{"compound": "orthorhombic Fe2PtNi4", "space_group": "Imm2", "method": "r²SCAN", "cell volume per atom [Å^3/atom]": 11.8}
{"compound": "monoclinic Ba2Si3O8", "space_group": "P21", "system": "ε_biax = +1.5% in the (001) plane", "method": "PET-OMAD-S (machine-learned potential)", "cell volume per atom [Å^3/atom]": 15.9, "expt.": "unstrained Ba2Si3O8 (P21): volume = 15.67 Å³/atom (diffraction)"}
{"compound": "scheelite-type LuVO4", "space_group": "I41/a", "system": "ε_biax = -2.4% in the (110) plane", "method": "GGA-PBEsol", "cell volume per atom [Å^3/atom]": 11.0, "expt.": "unstrained LuVO4 (I41/amd): volume = 12.80 Å³/atom (298 K, diffraction)"}
{"compound": "monoclinic Nb8Co4SnSb3", "space_group": "Cm", "system": "ε_biax = -1.2% in the (100) plane", "method": "HSE", "cell volume per atom [Å^3/atom]": 17.0}